{"formula": "CaMgPb2", "sg": "P4/mmm", "xc": "PBEsol", "enthalpy of formation [eV/atom]": -0.36}
{"formula": "BaInGe5", "sg": "Cmc2_1", "xc": "r2SCAN+rVV10", "enthalpy of formation [eV/atom]": -0.25}
{"formula": "FeRu3", "sg": "P6_3/mmc", "xc": "r2SCAN", "enthalpy of formation [eV/atom]": 0.10}
{"formula": "La2FeN3", "sg": "Immm", "xc": "r2SCAN", "DOS effective mass of electrons m_de [m_e]": 1.46, "smallest principal value of the conduction-band effective mass tensor [m_e]": 0.25, "electron effective mass in the heaviest direction [m_e]": 2.64, "CB to CB+1 separation ΔE at the CBM k-point [eV]": 0.37, "valence-band DOS effective mass [m_e]": 3.42, "hole effective mass in the lightest direction [m_e]": 0.88}
{"formula": "Zr2Al4C5", "sg": "R-3m", "xc": "r2SCAN+rVV10", "solar absorption efficiency of a flat surface [%]": 64, "plasmonic quality factor −ε_1/ε_2 at 633 nm": 0.00, "R(633 nm) [%]": 46}
{"formula": "CeNiAsN", "sg": "P4/nmm", "xc": "phonons alone in r2SCAN, at 300 K", "electronic mean free path ℓ at T = 300 K calculated with r²SCAN [nm]": 2.7}
{"formula": "Cu3Ge4As7", "sg": "C2", "xc": "PBEsol", "PBEsol orientation-averaged coefficient of linear thermal expansion α at 300 K in the full quasiharmonic approximation [ppm/°C]": 6.2, "degree of compensation of positive thermal expansion by NTE modes at T = 300 K, calculated with PBEsol [%]": 30}
{"formula": "BaTeO3", "sg": "R3m", "xc": "r2SCAN+rVV10", "volume per atom [Å³ per atom]": 17.0, "experiment": "BaTeO3 (P21/m): volume 18.76 Å³/atom (diffraction)"}
{"formula": "Li3Pd2Au", "sg": "P-3m1", "xc": "r2SCAN", "volume per atom [Å³ per atom]": 14.4}
{"formula": "Y2MgSbPo2", "sg": "P-3m1", "xc": "r2SCAN+rVV10", "crystal density [g/cm^3]": 6.85, "decomposition energy (negative if stable) [meV/atom]": 27, "crystal binding energy relative to isolated atoms [eV/atom]": 4.17, "density of states at the Fermi level [per eV per atom]": 0.34}
{"formula": "ThRhSi", "sg": "P63/mmc", "xc": "PBEsol with the coupling to phonons", "γ [mJ/(mol K²)]": 21.36}
{"formula": "Ba2FeIO6", "sg": "Cm", "xc": "r2SCAN", "crystal density [g/cm^3]": 6.28, "crystal binding energy relative to isolated atoms [eV/atom]": 4.54}
{"formula": "IrTeI", "sg": "P2_1/m", "xc": "optB88-vdW", "enthalpy of formation [eV/atom]": -0.15}
{"formula": "Re3SnAs6", "sg": "R-3m", "xc": "r2SCAN", "high-frequency relative permittivity": 23.78}
{"formula": "Sc2Os", "sg": "I4/mmm", "xc": "r2SCAN", "crystal density [g/cm^3]": 7.67, "decomposition energy (negative if stable) [meV/atom]": -20, "crystal binding energy relative to isolated atoms [eV/atom]": 5.83, "density of states at the Fermi level [per eV per atom]": 0.31}
{"formula": "BaBiO2I", "sg": "I4mm", "xc": "r2SCAN+rVV10", "volume per atom [Å³ per atom]": 24.1, "experiment": "BaBiO2I (Cmcm): volume 24.69 Å³/atom (diffraction)"}
{"formula": "NiAuZn", "sg": "P4mm", "xc": "r2SCAN", "volume per atom [Å³ per atom]": 13.7}
{"formula": "Mg2Ni3Si", "sg": "R-3m", "xc": "phonons alone in PBEsol, at 300 K", "electron mean free path λ (300 K) [nm]": 14.2}
{"formula": "Na2VO2N", "sg": "C2221", "xc": "r2SCAN+rVV10", "theoretical E_g [eV]": 2.20}
{"formula": "Ba4Ti3O10", "sg": "Fmm2", "xc": "r2SCAN, for one domain at 0 K", "magnitude of the longitudinal piezoelectric coefficient d_33 along c [pC/N]": 23.2}
{"formula": "RhAsTe", "sg": "P213", "xc": "HSE06", "theoretical E_g [eV]": 1.03}
{"formula": "Cs2KBi", "sg": "P63/mmc", "xc": "evGW0", "theoretical E_g [eV]": 0.82}
{"formula": "Re2Co", "sg": "P6_3/mmc", "xc": "PBE", "crystal density [g/cm^3]": 17.53, "decomposition energy (negative if stable) [meV/atom]": 151, "crystal binding energy relative to isolated atoms [eV/atom]": 6.81, "density of states at the Fermi level [per eV per atom]": 1.23}
{"formula": "YCoGa5", "sg": "P4/mmm", "xc": "phonons alone in PBEsol, at 300 K", "electron mean free path λ (300 K) [nm]": 12.5}